{"compound": "Mn3GeC", "space_group": "I4/mcm, no. 140", "method": "DFT-PBEsol", "remark": "doubtful", "unit cell dimension a [angstrom]": 5.187, "cell length c [angstrom]": 7.904, "crystallographic density Dx [g/cm3]": 7.791, "average nearest-neighbor distance [angstrom]": 2.013, "average distance from Ge to its 8 nearest neighbors [angstrom]": 2.487, "experiment": "a = 5.38, c = 8.068 Å (diffraction)"}
{"compound": "CaY3", "space_group": "P63/mmc, no. 194", "system": "Hf_{Ca}, 1 in 6", "method": "PET-OMAD-S (machine-learned potential)", "ΔE_sub [eV]": 0.01}
{"compound": "Ta2O5", "space_group": "Pmmn, no. 59", "system": "Si_{O} (site 1 of 3), 10% Si", "method": "DFT (LDA)", "max. atomic spin moment ms [μB]": 0.010}
{"compound": "Ti3MoC3", "space_group": "Cmcm, no. 63", "method": "BEEF-vdW", "remark": "doubtful: it includes the strain energy of another functional's geometry", "formation enthalpy [eV atom⁻¹]": -0.69}
{"compound": "BaAg2Al2", "space_group": "P4/nmm, no. 129", "system": "neutral V_{Ag} (4-fold site), 30-atom cell, from the pure elements", "method": "vdW-DF-C09", "remark": "doubtful: it includes the strain energy of another functional's geometry", "defect formation energy [eV]": 0.70}
{"compound": "WO3", "space_group": "P6322, no. 182", "method": "DFT-r2SCAN", "unit cell dimension a [angstrom]": 4.926, "cell length c [angstrom]": 4.527, "crystallographic density Dx [g/cm3]": 8.093, "average nearest-neighbor distance [angstrom]": 1.914, "average distance from W to its 6 nearest neighbors [angstrom]": 1.914, "experiment": "WO3 (P21/c): density 7.16 g/cm³"}
{"compound": "Ti3Co2Cu", "space_group": "P4/mmm, no. 123", "system": "(110) surface plane, 8.3 Å film", "method": "optB86b-vdW", "remark": "doubtful: it includes the strain energy of another functional's geometry", "E_surf [J/m²]": 2.01}
{"compound": "Li5CuO4", "space_group": "P-1", "system": "(100) surface, 9.9 Å film", "method": "r2SCAN+D3(BJ)", "E_vac − E_CBM [eV]": 3.06}
{"compound": "Ti5Fe4Ga", "space_group": "P4/mmm, no. 123", "system": "(101) surface plane, 8.6 Å film", "method": "DFT-HSE06", "remark": "doubtful: it includes the strain energy of another functional's geometry", "E_surf [J/m²]": 2.82}
{"compound": "ordered W0.75Mo0.25S0.75Te1.25", "space_group": "P1, no. 1", "system": "Sb_{S} (site 3 of 3), 1 in 6", "method": "GAM", "remark": "doubtful: it includes the strain energy of another functional's geometry", "ΔE_sub [eV]": 1.95}
{"compound": "orthorhombic DyAlO3", "method": "DFT-PBEsol", "formation enthalpy [eV atom⁻¹]": -3.33, "experiment": "formation enthalpy -1794.6 kJ/mol (perovskite, 298 K)"}
{"compound": "Na2CdSTe", "space_group": "P3m1, no. 156", "method": "PET-OMat-S (machine-learned potential)", "incompressibility [GPa]": 25}
{"compound": "FrNa2P", "space_group": "Pmmn, no. 59", "system": "(100) surface plane, 5.0 Å film", "method": "HSE12s", "theoretical smallest valence-to-conduction band gap at the same k-point [eV]": 0.729}
{"compound": "SrZnCl4", "space_group": "I41/a, no. 88", "method": "DFT-HSE06", "unit cell dimension a [angstrom]": 6.538, "cell length c [angstrom]": 14.51, "crystallographic density Dx [g/cm3]": 3.157, "average nearest-neighbor distance [angstrom]": 2.414, "separation of the closest pair of atoms [angstrom]": 2.299}
{"compound": "Mn2Fe2Co", "space_group": "I4/mmm, no. 139", "system": "neutral B_{i}, 25-atom cell", "method": "DFT-PBEsol", "mean density of states in a window of roughly ±0.4 eV centred on EF [states/eV per atom]": 1.200, "degree of spin polarisation around EF [%]": 9.63, "total spin magnetic moment of the cell [μB]": 40.03, "max. atomic spin moment ms [μB]": 2.532}
{"compound": "La2AsTe", "space_group": "P4/mmm, no. 123", "system": "neutral Te_{i}, 32-atom cell", "method": "DFT-r2SCAN", "mean density of states in a window of roughly ±0.4 eV centred on EF [states/eV per atom]": 0.391}
{"compound": "Ta3NbN5", "space_group": "Cm", "method": "PET-MAD-S 1.6 (machine-learned potential)", "incompressibility [GPa]": 265}
{"compound": "CaNi4Sn2", "space_group": "I4/mcm, no. 140", "system": "(101) surface plane, 8.1 Å film", "method": "DFT (LDA)", "workfunction [eV]": 4.11}
{"compound": "Mg5Ni3O8", "space_group": "R-3m, no. 166", "system": "neutral V_{Mg} (site 2 of 3), 32-atom cell", "method": "vdW-DF-C09", "remark": "doubtful: the moment doesn't fit the electron count, so bands are partly filled on this k-mesh", "total spin magnetic moment of the cell [μB]": 11.88, "max. atomic spin moment ms [μB]": 1.461}
{"compound": "Rb2CrCl4", "space_group": "I4/mmm, no. 139", "system": "(100) surface plane, 7.4 Å film", "method": "DFT-PBEsol", "E_surf [J/m²]": 0.23}
{"compound": "MgBeZn2O4", "space_group": "I-42m, no. 121", "system": "(100) surface plane, 11.0 Å film", "method": "DFT-PBEsol", "E_surf [J/m²]": 2.70}
{"compound": "V6RhCo", "space_group": "Pm-3, no. 200", "system": "neutral Co_{V}, 32-atom cell", "method": "DFT-HSE06", "mean density of states in a window of roughly ±0.4 eV centred on EF [states/eV per atom]": 0.576}
{"compound": "Hf2TaS4Se2", "space_group": "P-3m1", "system": "As substituting for S (site 2 of 2), 1 in 16", "method": "rVV10", "mean density of states in a window of roughly ±0.4 eV centred on EF [states/eV per atom]": 0.293}
{"compound": "LaCuP", "space_group": "Cmcm, no. 63", "method": "BEEF-vdW", "theoretical energy gap [eV]": 0.00}
{"compound": "Ta3Nb8", "space_group": "C2/m, no. 12", "system": "(001) surface plane, 12.4 Å film", "method": "DFT-HSE06", "workfunction [eV]": 3.72}
{"compound": "Pb3ZnSTe3", "space_group": "Amm2, no. 38", "system": "(010) surface plane, 11.8 Å film", "method": "DFT-PBEsol", "IP [eV]": 4.81}
{"compound": "CoPtCu2", "space_group": "P4mm, no. 99", "system": "(110) surface plane, 3.8 Å film", "method": "DFT-r2SCAN", "workfunction [eV]": 5.00}
{"compound": "TaNb2Si6", "space_group": "C222", "system": "(001) surface, 13.1 Å film", "method": "DFT-PBEsol", "E_surf [J/m²]": 2.49}
{"compound": "W2MoAl8", "space_group": "C2/m, no. 12", "system": "In_{Al} (next to 7 Al and 5 W), 1 in 24", "method": "DFT-PBEsol", "remark": "doubtful: the average over energy may be far from the value at the Fermi level itself, and can even change the other way", "mean density of states in a window of roughly ±0.4 eV centred on EF [states/eV per atom]": 0.220}
{"compound": "BaAgSbSe3", "space_group": "P21/m, no. 11", "system": "(110) surface plane, 11.3 Å film", "method": "DFT-HSE06", "E_vac − E_CBM [eV]": 2.93}
{"compound": "GeSb2Te4", "space_group": "Pbam, no. 55", "system": "isolated sheet, 2 layers", "method": "DFT-HSE06", "IP [eV]": 4.46}
{"compound": "H2PbAlO2F3", "space_group": "P-1, no. 2", "system": "neutral F_{i}, 36-atom cell, from the pure elements", "method": "r2SCAN+rVV10", "remark": "doubtful: it includes the strain energy of another functional's geometry", "defect formation energy [eV]": -0.31}